Calculated properties

- CoO(OH) (space group Pnma): r2SCAN+rVV10 volume 7.1 Å³ per atom [expt.: CoO(OH) (P63/mmc): volume = 7.77 Å³/atom (diffraction)]
- La2Sn2O5 (space group P-4m2): r2SCAN+rVV10 volume 18.1 Å³ per atom
- Ta3SiBi2 (space group C2): r2SCAN+rVV10 volume 23.0 Å³ per atom
- AgBSe2 (space group I-42d): r2SCAN+rVV10 volume 18.8 Å³ per atom
- Zn2FeScO5 (space group Pmc21): r2SCAN+U volume 11.6 Å³ per atom
- Li9Ca2AlNF13 (space group I4mm): r2SCAN meta-GGA volume 9.3 Å³ per atom
- TiV3N4 (space group Cmmm): r2SCAN meta-GGA volume 9.1 Å³ per atom
- NaAuHfO3 (space group C2/m), no spin: r2SCAN meta-GGA volume 14.1 Å³ per atom
- V6ZnSn (space group Pmm2): r2SCAN meta-GGA volume 14.8 Å³ per atom
- Cs2NbVS5 (space group Cm): r2SCAN meta-GGA volume 30.8 Å³ per atom
- Y2In3N5 (space group P2/m): r2SCAN meta-GGA volume 15.2 Å³ per atom
- V4SiAs4 (space group Pmc21): r2SCAN+rVV10 volume 15.4 Å³ per atom
- V5Pd4Au6 (space group C2/m): r2SCAN meta-GGA volume 15.7 Å³ per atom
- NiCm2HfAs2F4 (space group P3m1): HSE06 hybrid DFT volume 15.9 Å³ per atom
- Zr2TiO6 (space group Fddd): r2SCAN meta-GGA volume 13.3 Å³ per atom
- KTcAs (space group P4/nmm): r2SCAN+rVV10 volume 23.2 Å³ per atom